First-principles data

crystal, space group, case, method, cell volume per atom [Å3/atom], experiment
wurtzite cadmium oxide, #186, uniaxial [1-100] strain of +1%, r2SCAN, 16.5, unstrained CdO (Fm-3m): volume = 12.95 Å³/atom (diffraction)